- CaMg$_{14}$O$_{16}$Zn in I4/mmm: HSE06 hybrid DFT computed band gap E$_{g}$ 5.81 eV
- Ga$_{2}$GeSe in I$\bar{4}$2d: HSEsol computed band gap E$_{g}$ 1.23 eV
- Ho2Te3 in Fddd: r2SCAN meta-GGA (remark: 4f levels left out) computed band gap E$_{g}$ 0.92 eV
- O$_{6}$Pb$_{2}$TiZr in R3: HSE06 hybrid DFT computed band gap E$_{g}$ 3.87 eV
- Be$_{17}$Ca$_{12}$O$_{29}$ in F$\bar{4}$3m: DD-RSH-CAM computed band gap E$_{g}$ 7.26 eV
- arsenopyrite-type RhP2 in P21/c: HSE06 hybrid DFT computed band gap E$_{g}$ 0.92 eV; vs lab value: optical gap = 1.0 eV (300 K, direct, approximate)
- Hg$_{2}$Nb$_{2}$O$_{7}$ pyrochlore: HSE06 hybrid DFT computed band gap E$_{g}$ 2.09 eV; vs lab value: band gap = 1.8 eV (n-type electrode)
- Ba2Sr3Nb10O30 in P1: r2SCAN meta-GGA computed band gap E$_{g}$ 2.67 eV; vs lab value: Sr0.6Ba0.4Nb2O6 (alloy, tetragonal tungsten bronze, P4bm): optical gap = 3.85 eV (single crystal, spectroscopic ellipsometry)
- Ca$_{2}$NbO$_{6}$Y in P2$_{1}$/c: evGW0 computed band gap E$_{g}$ 5.94 eV
- B$_{4}$Mg$_{3}$Mn$_{5}$O$_{16}$ in P1: HSE06 hybrid DFT computed band gap E$_{g}$ 1.95 eV
- Ag$_{4}$O$_{4}$SeTe in P2$_{1}$3: r2SCAN meta-GGA computed band gap E$_{g}$ 0.84 eV
- As$_{2}$BaCaMg in Cmc2$_{1}$: TASK computed band gap E$_{g}$ 1.71 eV
- ErMn6Ge6 in P6/mmm: r2SCAN meta-GGA (remark: 4f levels left out) computed band gap E$_{g}$ 0.00 eV
- Al$_{2}$MgO$_{4}$ in Imma: DD-RSH-CAM computed band gap E$_{g}$ 8.73 eV
- Ag2MgGeTe4 in I-42m: HSE06 hybrid DFT computed band gap E$_{g}$ 0.78 eV
- I$_{2}$Sc$_{2}$Sn in R$\bar{3}$m: HSE06 hybrid DFT (remark: without spin-orbit coupling) computed band gap E$_{g}$ 0.17 eV
- Cl$_{6}$Hg$_{3}$S$_{2}$Zr in P2$_{1}$/c: HSE06 hybrid DFT computed band gap E$_{g}$ 3.92 eV
- BaCu$_{2}$O$_{2}$ in I4$_{1}$/amd: HSE06 hybrid DFT computed band gap E$_{g}$ 2.59 eV
- YScSe3 in Pnma: DD-RSH-CAM with spin-orbit coupling computed band gap E$_{g}$ 2.28 eV
- CuF$_{6}$Ni in R$\bar{3}$: HSE06 hybrid DFT computed band gap E$_{g}$ 1.36 eV
- SSe$_{2}$Tl$_{2}$ in Cmc2$_{1}$: HSE06 hybrid DFT computed band gap E$_{g}$ 0.82 eV
- Mn$_{2}$Sc in Cmcm: r2SCAN meta-GGA computed band gap E$_{g}$ 0.00 eV
- AlGaN$_{2}$ in Pna2$_{1}$: r2SCAN meta-GGA computed band gap E$_{g}$ 3.59 eV
- SrCu3Si2 in C2/m: r2SCAN meta-GGA computed band gap E$_{g}$ 0.00 eV
- La2Pd2O5 in P42/m: DD-r2SCANH with spin-orbit coupling computed band gap E$_{g}$ 2.86 eV
- La2IrO6 in P212121: r2SCAN meta-GGA computed band gap E$_{g}$ 0.96 eV
- Bi$_{2}$Ga$_{4}$O$_{9}$ in Pbam: r2SCANh computed band gap E$_{g}$ 4.19 eV; vs lab value: band gap = 2.75 eV (powder)
- Nb$_{2}$O$_{8}$Rb$_{3}$Sc in P$\bar{3}$m1: HSE06 hybrid DFT computed band gap E$_{g}$ 5.61 eV
- Cd$_{2}$InLiTe$_{4}$ in I$\bar{4}$2m: HSE06 hybrid DFT computed band gap E$_{g}$ 2.00 eV
- O$_{5}$Sr$_{3}$Ti in I4/mcm: TASK computed band gap E$_{g}$ 4.03 eV
- TiNiSi-type LaPdSn: r2SCAN meta-GGA computed band gap E$_{g}$ 0.00 eV
- BGaNb$_{4}$ in Cmcm: r2SCAN meta-GGA computed band gap E$_{g}$ 0.00 eV